* In7NAs6 (R3m), under biaxial strain of -0.8% in the (0001) plane: DFT-r2SCAN volume 26.3 A^3/atom
* Ga2SiGeO6 (P31m), at p = 12 GPa: SevenNet-0 (machine-learned potential) volume 11.5 A^3/atom
* monoclinic benzene (C6H6) (P21/c), -1.5% biaxial strain in the (001) plane: PBEsol+D3(BJ) theoretical minimum direct energy gap 4.407 eV
* InSeCl (P3m1): optB88-vdW (remark: doubtful) orientationally averaged effective hole mass (harmonic average) 0.493 m0
* Be2Zn3SSe4 (I-4m2): DFT-PBEsol volume 19.5 A^3/atom
* DyZnAl (P-62m): DFT-PBEsol volume 19.7 A^3/atom
* Fe4Co3Mn (Pmmm): DFT-PBEsol (remark: doubtful) volume 10.3 A^3/atom
* KCdFBrCl (P1): DFT-r2SCAN density ρ 3.490 g/cm³, ⟨dNN⟩ 2.455 Å, unit-cell parameter a 8.089 Å, b lattice parameter 8.431 Å, length of lattice vector c 9.762 Å
* TaNb2WSe8 (P-6m2): DFT (LDA) theoretical energy gap 0.00 eV
* V3Se4 (P-1): DFT-r2SCAN total magnetic moment per atom 0.00 μB/atom
* Ba2Si3O8 (P2_1), under biaxial strain of -1.5% in the (001) plane: r2SCAN+D3(BJ)-ATM volume 15.3 A^3/atom [measured: unstrained Ba2Si3O8 (P21): volume 15.67 Å³/atom (diffraction)]
* Ba2Mg2AgAu3Zn2 (C2): DFT-PBEsol volume 23.0 A^3/atom